PET-OMat-S (machine-learned potential) gives LaMo2B2 (space group I4/mmm, #139) (remark: without LO-TO splitting) a maximum zone-center phonon frequency (no LO-TO splitting) of 469 1/cm.

r2SCAN+D4 gives B3 AlP (+1.6% uniaxial strain along [001]) a hole effective mass (harmonic mean over directions) of 0.366 mₑ, an E_strain of 1.536 meV atom⁻¹ and a uniaxial normal stress (compression negative) of 1.552 GPa.

r2SCAN meta-GGA gives θ-TaN (space group P-6m2, #187) (+2.25% uniaxial strain along [1-100]) a calculated bandgap of 0.00 eV. As measured, unstrained TaN (ε, hexagonal, P-62m) has a band gap of 0 eV (a metal, no gap).

DFT (PBEsol) predicts that antifluorite Li2Se (at 3 GPa) has a hole effective mass (harmonic mean over directions) of 0.536 mₑ, an arithmetic mean of the Voigt and Reuss shear moduli of 29.87 GPa, an E_Hill of 73.91 GPa, a C11 of 81.48 GPa and a C12 of 29.54 GPa.

GW (G₀W₀@LDA) gives rutile-type MgH2 a calculated direct gap Eg,dir of 6.470 eV.

DFT (PBEsol) predicts that AlBN2 (space group P-4m2, #115) (+1.5% shear strain between [001] and [100]) has a bulk modulus B0 of 270 GPa.

DFT (PBEsol) gives chalcopyrite AgInTe2 a volume of 33.0 Å³/atom. Experimentally, AgInTe2 (I-42d) has a volume of 33.02 Å³/atom (diffraction).

PET-OMAD-S (machine-learned potential) predicts that Ti3BPb (space group Pm-3m) has a ΔHf of -0.41 eV per atom.

PET-OMAD-S+D3(BJ) (machine-learned potential) gives β-cristobalite SiO2 (space group I-42d, #122) (+2% uniaxial strain along [001]) an E_strain of 1.331 meV atom⁻¹ and a uniaxial normal stress (compression negative) of 1.492 GPa.

r2SCAN meta-GGA predicts that AgTi (space group I41/amd, #141) has a near-Fermi-level density of states (DOS, window half-width ≈ 0.2 eV) of 0.588 states/eV per atom, a mean carrier speed at the Fermi energy of 4.132 10⁵ m/s, a spin polarization around the Fermi energy of -0.16 % and a largest local spin magnetic moment μ_spin of 1.277 μB.

DFT (PBEsol) predicts that zinc-blende CdSe (at 3 GPa) has a bulk modulus B0 of 66 GPa. As measured, CdSe (wurtzite, P63mc) at ambient pressure has a bulk modulus of 53.7 GPa.

AM05 predicts that MgGeN2 (space group P3m1, #156) has a ΔHf of -0.47 eV per atom.